First-principles data

[PET-MAD-S 1.6 (machine-learned potential)] Ti2PbBaO6 (space group Imm2), biaxially strained by -0.5% in the (001) plane: E_strained − E_unstrained = 0.626 meV per atom, half-trace of the in-plane stress tensor (compression negative) = -1.601 GPa
[DFT (PBEsol)] Zr2CN (space group P4/mmm), biaxially strained by +3% in the (100) plane (remark: without LO-TO splitting): highest-frequency Γ mode without LO–TO splitting = 510 cm⁻¹
[DFT (PBEsol)] ZnMg3O4 (space group R-3m), P = 6 GPa: relative change in volume ΔV/V0 = -3.293 %
[PET-MAD-S 1.6 (machine-learned potential)] AuInSSe (space group R3m), at 2 GPa: volume per atom = 21 A^3/atom
[hybrid DFT (HSE06)] wurtzite GaSb (space group P63mc): theoretical Eg^dir = 0.242 eV [experiment: GaSb (P63mc): band gap 0.84 eV (nanostructure, monochromated valence EELS onset)]
[DFT-LDA] WMoS4, sheet, -1% biaxial strain in its plane: theoretical Eg = 1.8 eV
[MACE-MPA-0 (machine-learned potential)] NbTaSe5 (space group Imma): K0 = 48 GPa
[DFT (PBEsol)] GeSn2N4 (space group P21/m), [100], [010] shear strain component = +1.8% (remark: doubtful): harmonic average of the effective mass of holes over crystal directions = 5.102 mₑ
[DFT (PBE)] NbPb2ScO6 (space group Pmm2) (remark: doubtful): harmonic average of the effective mass of holes over crystal directions = 0.525 mₑ
[LDA (VWN)] PtMnSe2 (space group P-3m1): near-Fermi-level density of states (DOS, window half-width ≈ 0.4 eV) = 0.697 states/eV per atom, largest local magnetic moment (spin contribution) = 3.599 μB
[DFT (r2SCAN)] TiNb4CN4 (space group R3m), P = 7.5 GPa: a-axis length = 3.073 Å, c lattice constant = 38.04 Å, density = 7.805 g/cm³, average nearest-neighbor distance = 2.158 Å, distance from niobium to the closest atom in its first coordination shell = 2.154 Å, longest Nb bond length in the first coordination shell = 2.240 Å
[DFT-LDA] CdLiH2 (space group P4/mmm), P = 5 GPa: volume per atom = 10 A^3/atom
[MACE-MPA-0 (machine-learned potential)] SnSSe, atomically thin sheet (remark: without LO-TO splitting): highest-frequency Γ mode without LO–TO splitting = 295 cm⁻¹
[DFT (PBE)] In2Fe3Lu12 (space group I4/mmm): a-axis length = 9.553 Å, c lattice constant = 9.181 Å
[mBJ] Pb2SeTe (space group R-3m): theoretical Eg^dir = 1.127 eV [experiment: PbSe0.5Te0.5 (alloy, Fm-3m): band gap 0.3 eV (300 K, optical gap)]
[PET-MAD-S 1.6 (machine-learned potential)] In2PBr (space group Ima2): volume per atom = 28 A^3/atom